Computed values

According to r2SCAN, chalcopyrite CuInS2 (space group I-42d) (ε_biax = -1% in the (100) plane) has a c-axis lattice parameter of 11.02 Å, a theoretical density of 4.778 g/cm3, a ⟨dNN⟩ of 2.350 Å, a minimum distance from S to its nearest neighbors of 2.304 Å, a maximum first-shell S–neighbour separation r_max of 2.487 Å and a perpendicular strain ε⊥ along the (100) normal of 1.331 %. Measurements on unstrained CuInS2 (I-42d) find a = 5.523, c = 11.125 Å (single crystal, powder X-ray diffraction). Measurements on unstrained CuInS2 (chalcopyrite, I-42d) find a density of 4.75 g/cm³.
At the rVV10 level, Sn3SSe2Te3 (space group P3m1) (remark: doubtful) shows a c-axis lattice parameter of 17.29 Å.
According to r2SCAN, Na2SiSeO6 (space group R3) (+0.75% biaxial strain in the (11-20) plane) has a c-axis lattice parameter of 15.94 Å, a theoretical density of 3.890 g/cm3, a ⟨dNN⟩ of 1.883 Å, a minimum distance from Si to its nearest neighbors of 1.778 Å, a maximum first-shell Si–neighbour separation r_max of 1.816 Å and a perpendicular strain ε⊥ along the (11-20) normal of -0.353 %.
According to r2SCAN, Hf8CuRuRh2 (space group I4/mmm) (remark: doubtful: two programs disagree under PBEsol) has a c-axis lattice parameter of 21.16 Å.
At the r2SCAN level, stannite-type Cu2HgSiTe4 (-0.8% uniaxial deformation along [100]) shows a c-axis lattice parameter of 11.88 Å, a theoretical density of 6.432 g/cm3, a ⟨dNN⟩ of 2.595 Å, a minimum distance from Cu to its nearest neighbors of 2.569 Å, a maximum first-shell Cu–neighbour separation r_max of 2.570 Å and a mean transverse normal strain of 0.307 %. When unstrained Cu2HgSiTe4 (tetragonal, I-42m) is measured, a = 6.092, c = 11.831 Å and the density is 6.5416 g/cm³ (calculated from X-ray cell).
According to r2SCAN, Cs2K2Cu3Ag (space group Pmm2) (remark: doubtful: two programs disagree under PBEsol) has a c-axis lattice parameter of 12.54 Å.
According to r2SCAN, Si2GeSn (space group P3m1) (ε_biax = -1% in the (10-10) plane) has a c-axis lattice parameter of 6.692 Å, a theoretical density of 4.334 g/cm3, a ⟨dNN⟩ of 2.439 Å, a minimum distance from Sn to its nearest neighbors of 2.549 Å, a maximum first-shell Sn–neighbour separation r_max of 2.586 Å and a perpendicular strain ε⊥ along the (10-10) normal of 0.512 %.
According to HSE06, Cd3SnSe4 (space group I-42m) (+1% uniaxial deformation along [100]) has a c-axis lattice parameter of 12.49 Å, a theoretical density of 5.126 g/cm3, a ⟨dNN⟩ of 2.699 Å, a minimum distance from Sn to its nearest neighbors of 2.895 Å, a maximum first-shell Sn–neighbour separation r_max of 2.895 Å and a mean transverse normal strain of -0.431 %.
At the r2SCAN level, Nb2C (space group P-3m1) (ε_biax = +0.8% in the (10-10) plane) shows a c-axis lattice parameter of 5.021 Å, a theoretical density of 7.678 g/cm3, a ⟨dNN⟩ of 2.193 Å, a minimum distance from Nb to its nearest neighbors of 2.193 Å, a maximum first-shell Nb–neighbour separation r_max of 2.207 Å and a perpendicular strain ε⊥ along the (10-10) normal of -0.580 %. In experiments on unstrained Nb2C (Mo2C type, P-3m1), the density is 7.85 g/cm³ (x-ray). In experiments on unstrained Nb2C (Mo2C type, pseudohexagonal, P-3m1), a = 3.128, c = 4.974 Å.
According to r2SCAN, WN2 (space group P-6m2) (-1.2% biaxial strain in the (10-10) plane) has a c-axis lattice parameter of 3.846 Å, a theoretical density of 12.52 g/cm3, a ⟨dNN⟩ of 1.625 Å, a minimum distance from W to its nearest neighbors of 2.070 Å, a maximum first-shell W–neighbour separation r_max of 2.085 Å and a perpendicular strain ε⊥ along the (10-10) normal of 0.802 %. In the lab, unstrained WN2 (phase not stated) shows a density of 7.7 g/cm³ (298 K).
At the r2SCAN level, Ti2Rh (space group I4/mmm) (+1% biaxial strain in the (100) plane) shows a c-axis lattice parameter of 9.904 Å, a theoretical density of 7.139 g/cm3, a ⟨dNN⟩ of 2.686 Å, a minimum distance from Rh to its nearest neighbors of 2.686 Å, a maximum first-shell Rh–neighbour separation r_max of 2.686 Å and a perpendicular strain ε⊥ along the (100) normal of -0.683 %. As measured, unstrained Ti2Rh (MoSi2 type, I4/mmm) has a = 3.078, c = 9.882 Å. As measured, unstrained Ti2Rh (phase not stated) has a density of 6.76 g/cm³.
According to r2SCAN, CsCl2 (space group I4/mmm) (-1% uniaxial deformation along [100]) has a c-axis lattice parameter of 20.75 Å, a theoretical density of 2.872 g/cm3, a ⟨dNN⟩ of 2.792 Å, a minimum distance from Cl to its nearest neighbors of 2.173 Å, a maximum first-shell Cl–neighbour separation r_max of 2.751 Å and a mean transverse normal strain of 0.290 %.
At the r2SCAN level, Y2BiO2 (space group I4/mmm) (ε_biax = -1.2% in the (100) plane) shows a c-axis lattice parameter of 13.33 Å, a theoretical density of 6.973 g/cm3, a ⟨dNN⟩ of 2.476 Å, a minimum distance from Y to its nearest neighbors of 2.211 Å, a maximum first-shell Y–neighbour separation r_max of 2.232 Å and a perpendicular strain ε⊥ along the (100) normal of 1.186 %. When unstrained Y2BiO2 (ThCr2Si2 type, I4/mmm) is measured, a = 3.872, c = 13.235 Å (polycrystal, nominal O content x = 1.4, reductive, powder XRD Rietveld).
At the r2SCAN level, GeSiO3 (space group R-3) (remark: doubtful) shows a c-axis lattice parameter of 20.48 Å.
According to r2SCAN, Co2HfSi2 (space group I4/mmm) (+1.5% biaxial strain in the (100) plane) has a c-axis lattice parameter of 9.697 Å, a theoretical density of 8.799 g/cm3, a ⟨dNN⟩ of 2.353 Å, a minimum distance from Co to its nearest neighbors of 2.223 Å, a maximum first-shell Co–neighbour separation r_max of 2.241 Å and a perpendicular strain ε⊥ along the (100) normal of -1.154 %.
At the r2SCAN level, SrGaN (space group P4/nmm) (-2% uniaxial deformation along [100]) shows a c-axis lattice parameter of 7.758 Å, a theoretical density of 5.133 g/cm3, a ⟨dNN⟩ of 2.103 Å, a minimum distance from N to its nearest neighbors of 1.841 Å, a maximum first-shell N–neighbour separation r_max of 1.841 Å and a mean transverse normal strain of 0.422 %.
At the r2SCAN level, Ca2AuCuP2 (space group P-6m2) (ε_biax = -0.5% in the (10-10) plane) shows a c-axis lattice parameter of 7.880 Å, a theoretical density of 5.698 g/cm3, a ⟨dNN⟩ of 2.618 Å, a minimum distance from P to its nearest neighbors of 2.389 Å, a maximum first-shell P–neighbour separation r_max of 2.403 Å and a perpendicular strain ε⊥ along the (10-10) normal of 0.321 %.
According to r2SCAN, GeSi2 (space group I41/amd) (-2% uniaxial deformation along [100]) has a c-axis lattice parameter of 16.60 Å, a theoretical density of 3.457 g/cm3, a ⟨dNN⟩ of 2.360 Å, a minimum distance from Si to its nearest neighbors of 2.342 Å, a maximum first-shell Si–neighbour separation r_max of 2.395 Å and a mean transverse normal strain of 0.393 %.
According to r2SCAN, SrZnC2O6 (space group R-3) (ε_biax = +1.5% in the (10-10) plane) has a c-axis lattice parameter of 16.88 Å, a theoretical density of 3.861 g/cm3, a ⟨dNN⟩ of 1.491 Å, a minimum distance from Sr to its nearest neighbors of 2.539 Å, a maximum first-shell Sr–neighbour separation r_max of 2.562 Å and a perpendicular strain ε⊥ along the (10-10) normal of -1.377 %.
According to r2SCAN, CsBe4P3 (space group P4/mmm) (+2% uniaxial strain along [100]) has a c-axis lattice parameter of 10.06 Å, a theoretical density of 3.133 g/cm3, a ⟨dNN⟩ of 2.368 Å, a minimum distance from Be to its nearest neighbors of 2.159 Å, a maximum first-shell Be–neighbour separation r_max of 2.802 Å and a mean transverse normal strain of -0.264 %.
At the r2SCAN level, Cu2HgO4 (space group I41/amd) (remark: doubtful: two programs disagree under PBEsol) shows a c-axis lattice parameter of 11.73 Å.
According to r2SCAN, layered LiNbO2 (ε_biax = -1% in the (10-10) plane) has a c-axis lattice parameter of 10.33 Å, a theoretical density of 5.843 g/cm3, a ⟨dNN⟩ of 2.096 Å, a minimum distance from Li to its nearest neighbors of 2.086 Å, a maximum first-shell Li–neighbour separation r_max of 2.110 Å and a perpendicular strain ε⊥ along the (10-10) normal of 0.376 %. Measurements on unstrained LiNbO2 (P63/mmc) find a = 2.9, c = 10.46 Å (experimental value quoted from earlier work).
At the r2SCAN level, Ag2CdI4 (space group I-42m) (ε_biax = +1.2% in the (100) plane) shows a c-axis lattice parameter of 12.86 Å, a theoretical density of 5.105 g/cm3, a ⟨dNN⟩ of 2.831 Å, a minimum distance from Ag to its nearest neighbors of 2.849 Å, a maximum first-shell Ag–neighbour separation r_max of 2.852 Å and a perpendicular strain ε⊥ along the (100) normal of -1.619 %.
According to HSE06, Al2B3N5 (space group I-4m2) (ε_biax = -2% in the (100) plane) has a c-axis lattice parameter of 19.64 Å, a theoretical density of 3.587 g/cm3, a ⟨dNN⟩ of 1.651 Å, a minimum distance from Al to its nearest neighbors of 1.789 Å, a maximum first-shell Al–neighbour separation r_max of 1.810 Å and a perpendicular strain ε⊥ along the (100) normal of 0.713 %.
According to PBEsol, BaNiO3 (space group P63mc) (+2.4% uniaxial deformation along [1-100]) has a c-axis lattice parameter of 4.785 Å, a theoretical density of 6.167 g/cm3, a ⟨dNN⟩ of 2.051 Å, a minimum distance from O to its nearest neighbors of 1.867 Å, a maximum first-shell O–neighbour separation r_max of 1.873 Å and a mean transverse normal strain of -0.469 %. In experiments on unstrained BaNiO3 (BaNiO3 type, hexagonal, P63mc), c = 4.832 Å.
At the r2SCAN level, Si2GeS6 (space group Fdd2) (remark: doubtful: two programs disagree under PBEsol) shows a c-axis lattice parameter of 7.782 Å.
According to r2SCAN, hexagonal Li3P (pressure: 3 GPa) has a c-axis lattice parameter of 7.361 Å, a theoretical density of 1.583 g/cm3, a ⟨dNN⟩ of 2.409 Å, a minimum distance from P to its nearest neighbors of 2.384 Å, a maximum first-shell P–neighbour separation r_max of 2.677 Å and a volume change of -6.365 %. In experiments on Li3P (Na3As type, P63/mmc) at ambient pressure, a = 4.264, c = 7.579 Å and the density is 1.43 g/cm³ (298 K).
At the HSE06 level, ferroelectric LiNbO3 (ε_biax = +0.5% in the (11-20) plane) shows a c-axis lattice parameter of 13.91 Å, a theoretical density of 4.632 g/cm3, a ⟨dNN⟩ of 1.905 Å, a minimum distance from Li to its nearest neighbors of 2.062 Å, a maximum first-shell Li–neighbour separation r_max of 2.249 Å and a perpendicular strain ε⊥ along the (11-20) normal of -0.301 %. When unstrained LiNbO3 (R3c) is measured, a = 5.148, c = 13.863 Å (single crystal, congruent composition). When unstrained LiNbO3 (point group 3m, R3c) is measured, the density is 4.7 g/cm³ (single crystal).
At the r2SCAN level, γ-MoC (space group P-6m2) (ε_biax = +2% in the (10-10) plane) shows a c-axis lattice parameter of 2.874 Å, a theoretical density of 8.431 g/cm3, a ⟨dNN⟩ of 2.204 Å, a minimum distance from Mo to its nearest neighbors of 2.204 Å, a maximum first-shell Mo–neighbour separation r_max of 2.223 Å and a perpendicular strain ε⊥ along the (10-10) normal of -1.174 %. In experiments on unstrained MoC (WC type, P-6m2), a = 2.898, c = 2.809 Å (298 K). In experiments on unstrained MoC (γ, hexagonal, P-6m2), the density is 8.65 g/cm³.
According to r2SCAN, Ca4AsSeSCl (space group I-4m2) (-1% uniaxial deformation along [100]) has a c-axis lattice parameter of 11.87 Å, a theoretical density of 3.165 g/cm3, a ⟨dNN⟩ of 2.866 Å, a minimum distance from Se to its nearest neighbors of 2.892 Å, a maximum first-shell Se–neighbour separation r_max of 3.048 Å and a mean transverse normal strain of 0.169 %.
According to r2SCAN, alpha-V2O5 (remark: doubtful: two programs disagree under PBEsol) has a c-axis lattice parameter of 4.373 Å and a minimum distance from O to its nearest neighbors of 1.573 Å. When V2O5 (Pmmn) is measured, c = 4.33 Å (12 K, X-ray powder diffraction, on the paper's own axes).
At the HSE06 level, MgSrNF (space group R3m) (remark: doubtful: two programs disagree under PBEsol) shows a c-axis lattice parameter of 20.77 Å.